First-principles data

## monoclinic Ni<sub>2</sub>Si(P<sub>2</sub>O<sub>7</sub>)<sub>2</sub> (space group C2/c, #15)
r2SCAN+U and HSE06 results
static dielectric constant: 6

## cubic KH (space group Fm-3m, #225)
r²SCAN results
static dielectric constant: 7

## monoclinic LaInGeS<sub>4</sub> (space group P2<sub>1</sub>, #4)
r2SCAN and r2SCAN+rVV10 results
static dielectric constant: 17

## calcium ferrite-type MgAl<sub>2</sub>O<sub>4</sub>
r²SCAN results
static dielectric constant: 15
expt.: MgAl2O4 (Fd-3m): static permittivity = 8.75 (microwave dielectric measurement)

## Bi2B8O15 (space group P21)
r²SCAN results
static dielectric constant: 7

## BaMoF5 (space group C2/c)
r2SCAN+U and HSE06 results
static dielectric constant: 5

## triclinic TeSe (space group P1, #1)
r2SCAN and r2SCAN+rVV10 results
static dielectric constant: 24

## Ca2AlF7 (space group Pnma)
r²SCAN results
static dielectric constant: 7

## tetragonal InCrSbO<sub>6</sub> (space group P4<sub>2</sub>nm, #102)
r2SCAN+U and HSE06 results
static dielectric constant: 24

## monoclinic Ge(BF<sub>4</sub>)<sub>2</sub> (space group C2, #5)
r2SCAN and r2SCAN+rVV10 results
static dielectric constant: 12

## TiGe2O6 (space group C2/c)
r²SCAN results
static dielectric constant: 11

## Na3As-type Rb<sub>3</sub>Sb
r2SCAN and r2SCAN+rVV10 results
static dielectric constant: 12

## monoclinic AgMg<sub>3</sub>(CO<sub>3</sub>)<sub>4</sub> (space group C2, #5)
r2SCAN and HSE06 results
static dielectric constant: 8

## monoclinic Bi<sub>2</sub>SiO<sub>5</sub> (space group C2/c, #15)
r²SCAN results
static dielectric constant: 36
expt.: Bi2SiO5 (orthorhombic, Cmc21): static permittivity = 30

## rhombohedral CaNi<sub>3</sub>(CO<sub>3</sub>)<sub>4</sub> (space group R32, #155)
r2SCAN+U and HSE06 results
static dielectric constant: 9

## triclinic Ca<sub>2</sub>PbSi<sub>3</sub>O<sub>9</sub> (space group P-1, #2)
r²SCAN results
static dielectric constant: 12